Calculated properties

formula; space group; case; functional; remark; result; lab value
trigonal V2NiRb3O8; P-3m1, #164; -; DFT-r2SCAN; -; largest atomic spin magnetic moment 1.900 μ_B; -
B2 AuY; -; -; PET-MAD-S 1.6 (machine-learned potential); -; volume per atom 23.3 Å3/atom; volume = 22.54 Å³/atom (diffraction)
monoclinic ordered MoSe1.25S0.75; Cm, #8; -0.5% uniaxial strain along [010]; rev-vdW-DF2; -; volume per atom 19.5 Å3/atom; -
monoclinic ordered Mg0.4Zn0.6O; Cm, #8; +1.5% shear strain between [010] and [001]; PBEsol+D3(BJ); -; harmonic average of the effective mass of holes over crystal directions 0.786 m_0; -
trigonal AlGa2N3; P3m1, #156; -; GW (G0W0@LDA); -; calculated energy band gap 3.68 eV; AlGa2N3 (alloy, P63mc): band gap = 4.09 eV (film, photoluminescence peak)
L12 Al3Sc; -; on the lattice of ScGa3; DFT-PBEsol; -; "mean nearest-neighbour distance 2.861 Å; mean distance d_avg of the 12 nearest atoms from the Al site 2.861 Å"; -
YSc6N7; R-3m; -; PET-OMat-S (machine-learned potential); -; bulk modulus 187 GPa; -
galena (PbS); Fm-3m; -; PBE+SOC; -; calculated energy band gap 0.22 eV; band gap = 0.41 eV (bulk)
Ti2CuAl; Pmmm; +4.5% shear strain between [001] and [100]; DFT-PBE; -; "N(E) within ~0.2 eV of E_F 1.021 states/eV per atom; strain-induced change in total energy 4.087 meV atom⁻¹; shear stress 1.879 GPa"; -
MgCdSTe; R3m; -1% biaxial strain in the (11-20) plane; DFT-PBE; -; "unit cell dimension a 4.326 Å; unit-cell parameter c 21.35 Å; crystal density 4.228 g/cc; mean nearest-neighbour distance 2.614 Å; shortest Te nearest-neighbour distance 2.777 Å; first-shell Te bond distance (max.) 2.807 Å"; -
Mg2TlInH6; P4/mmm; -; HSE06@PBE; -; calculated direct gap E_g,dir 2.590 eV; -
HfTe2; -; sheet; DFT-PBEsol; -; E_vac − E_F 4.77 eV; -
cubic NiCoMnGe; F-43m, #216; -; revTPSS; -; calculated energy band gap 0.00 eV; -
hexagonal Al5Nb; P6_322, #182; +1.6% uniaxial strain along [0001]; DFT-PBE; -; "unit cell dimension a 4.982 Å; unit-cell parameter c 9.195 Å; crystal density 3.829 g/cc; mean nearest-neighbour distance 2.835 Å; shortest Al nearest-neighbour distance 2.835 Å; first-shell Al bond distance (max.) 2.881 Å"; -
cubic ordered Al0.75Ga0.25P; P-43m, #215; +1.6% biaxial strain in the (111) plane; r²SCAN+D4; -; harmonic average of the effective mass of holes over crystal directions 0.329 m_0; -
HfS3; P21/m; -; DFT-HSE06; -; calculated direct gap E_g,dir 1.981 eV; HfS3 (monoclinic ZrSe3-type, P21/m): smallest direct gap = 2.3 eV (nanostructure, UV-vis-NIR absorption)
half-Heusler ZnLiP; -; +2.25% uniaxial strain along [110]; WC; -; m_e* 0.33 m_0; -
rhombohedral PtCo2Ru2Si10; R3m, #160; -; MACE-MPA-0 (machine-learned potential); -; E_f -0.39 eV per atom; -
trigonal Zn3STe2; P-3m1, #164; -; WC; -; E_f -0.25 eV per atom; -
tetragonal CuRuWTi; P4mm, #99; -; PET-OMat-S (machine-learned potential); -; volume per atom 14.4 Å3/atom; -
orthorhombic In3AlAs3Bi; Amm2, #38; -; PET-OMat-S (machine-learned potential); without LO-TO splitting; top zone-centre optical mode 278 cm-1; -
monoclinic ordered Ga0.2Al0.8As; Cm, #8; -1% uniaxial strain along [001]; vdW-DF-cx; -; calculated energy band gap 1.32 eV; -
hexagonal ordered GaTe0.5Se0.5; P-6m2, #187; +1.2% biaxial strain in the (0001) plane; SCAN; doubtful: so small a gap may close between the k-points; calculated energy band gap 0.07 eV; GaTe0.5Se0.5 (alloy, monoclinic, C2/m): band gap = 1.8 eV (nanostructure, photoluminescence)
trigonal Al2Ga4N5As; P3m1, #156; -; DFT-PBEsol; doubtful: it includes the strain energy of another functional's geometry; E_f -0.63 eV per atom; -